Simulation summary

compound	symmetry	system	method	volume [Å³ per atom]	experiment
GeSi3	Cm	-1.5% uniaxial strain along [100]	GFN1-xTB (tight binding)	22.4	-
AuAlSSe	P3m1	-	LDA	22.5	-
GeSi2O6	C222	-1.5% uniaxial strain along [001]	PBEsol	14.6	-
ZnIn2GeO6	I4/m	-	MACE-MPA-0 (machine-learned potential)	11.5	-
Bi8Te9	R-3m	-	r2SCAN+D3(BJ)	34.9	volume 34.02 Å³/atom (diffraction)
In3Ga3NAs5	Pm	+0.8% uniaxial deformation along [001]	PBEsol	23.1	-
2H-tungsten(IV) telluride	P63/mmc	+1.5% uniaxial deformation along [1-100]	rVV10	26.9	-
CoNiSi2	P21	-	MACE-MPA-0 (machine-learned potential)	10.9	-